First-principles data

C16 Zr2Ni was studied in HSEsol, where its volume equals 18 Å³ per atom. Measurements on it find a volume of 18.47 Å³/atom (diffraction).

Within revPBE, Pb3Bi2S6 (#63) (remark: it relaxed far from the starting structure) is found to have a volume of 28 Å³ per atom. When it is measured, the volume is 25.89 Å³/atom (diffraction).

Within PBE0, paratellurite (TeO2) is found to have a volume of 15 Å³ per atom. As measured, TeO2 (P41212) has a volume of 14.70 Å³/atom (diffraction).

delafossite CuAlO2 (#166) was studied in r²SCAN+rVV10, where its volume equals 10 Å³ per atom. In the lab, it shows a volume of 10.04 Å³/atom (diffraction).

Within r²SCAN, L12 ZrRh3 is found to have a volume of 15 Å³ per atom. As measured, it has a volume of 15.06 Å³/atom (diffraction).

Within r²SCAN+D4, Ba2ZnWO6 (Fm-3m) is found to have a volume of 13 Å³ per atom. When it is measured, the volume is 13.37 Å³/atom (diffraction).

argyrodite-type Ag7AsS6 was studied in GGA-PBEsol, where its volume equals 20 Å³ per atom. In experiments on it, the volume is 20.52 Å³/atom (diffraction).

Within vdW-DF3-opt2, rock-salt CaTe (#225) is found to have a volume of 32 Å³ per atom. As measured, CaTe (Fm-3m) has a volume of 31.93 Å³/atom (diffraction).

Within HSE06+D3, brannerite-type MgV2O6 is found to have a volume of 11 Å³ per atom. In the lab, it shows a volume of 11.28 Å³/atom (diffraction).

NaCaB5O6(OH)6·5H2O (#2) was studied in vdW-DF-cx, where its volume equals 8 Å³ per atom. Measurements on it find a volume of 8.61 Å³/atom (diffraction).

Pd2HfIn (Fm-3m) was studied in SCAN, where its volume equals 17 Å³ per atom.

Zn3As2 (#137) was studied in B3LYP, where its volume equals 22 Å³ per atom. As measured, it has a volume of 20.33 Å³/atom (diffraction).

galenobismutite (PbBi2S4) was studied in LDA, where its volume equals 24 Å³ per atom. In the lab, PbBi2S4 (Pnma) shows a volume of 24.86 Å³/atom (diffraction).

ZnMn2O4 (I41/amd) was studied in r²SCAN, where its volume equals 11 Å³ per atom. Experiment gives it a volume of 10.80 Å³/atom (diffraction).

OsSb2 (#58) was studied in GGA-PBE, where its volume equals 22 Å³ per atom. Measurements on it find a volume of 21.26 Å³/atom (diffraction).

Na2Ti2As2O (#139) was studied in BLYP, where its volume equals 19 Å³ per atom.

Na3VB6O13 (#19) was studied in r²SCANh, where its volume equals 10 Å³ per atom. Experimentally, it has a volume of 10.77 Å³/atom (273 K, diffraction).

alpha-CoI2 (P-3m1) was studied in PBE+D3, where its volume equals 26 Å³ per atom.

Rb3Sb2Br9 (#164) was studied in GGA-PBE, where its volume equals 39 Å³ per atom. As measured, Rb3Sb2Br9 (P-3m1) has a volume of 37.89 Å³/atom (diffraction).

Within GGA-PBEsol, Y3Fe5O12 (Ia-3d) is found to have a volume of 11 Å³ per atom. Experimentally, it has a volume of 11.79 Å³/atom (diffraction).

Within revPBE, Pd2HfGa (#225) is found to have a volume of 17 Å³ per atom.

TlCl (#221) was studied in LAK, where its volume equals 30 Å³ per atom. When it is measured, the volume is 29.68 Å³/atom (diffraction).

NaCrSi2O6 (C2/c) was studied in rev-vdW-DF2, where its volume equals 11 Å³ per atom. In the lab, NaCrSi2O6 (C2/c) shows a volume of 10.46 Å³/atom (diffraction).

Heusler Ni2MnSn (Fm-3m) was studied in vdW-DF-cx, where its volume equals 13 Å³ per atom. In the lab, Ni2MnSn (Fm-3m) shows a volume of 13.85 Å³/atom (diffraction).

Within RPBE, avicennite (Tl2O3) is found to have a volume of 16 Å³ per atom. When it is measured, the volume is 14.61 Å³/atom (diffraction).

Within LDA, Th3P4-type La3Te4 is found to have a volume of 30 Å³ per atom. Experiment gives it a volume of 31.88 Å³/atom (diffraction).

Within HSEsol, NaYTe4O10 (P42/nbc) is found to have a volume of 16 Å³ per atom. When it is measured, the volume is 16.82 Å³/atom (298 K, diffraction).

PbCl2-type ThS2 was studied in LAK, where its volume equals 24 Å³ per atom. In the lab, it shows a volume of 22.29 Å³/atom (diffraction).

Heusler Mn2VGa (#225) was studied in LAK, where its volume equals 15 Å³ per atom. As measured, it has a volume of 14.15 Å³/atom (diffraction).

half-Heusler LiCdP (#216) was studied in r²SCAN+D4, where its volume equals 19 Å³ per atom.

Within vdW-DF3-opt2, Pd2MnSn (Fm-3m) is found to have a volume of 16 Å³ per atom. Experimentally, it has a volume of 16.25 Å³/atom (diffraction).

jeppeite (K2Ti6O13) was studied in optB88-vdW, where its volume equals 13 Å³ per atom. Experimentally, it has a volume of 12.73 Å³/atom (diffraction).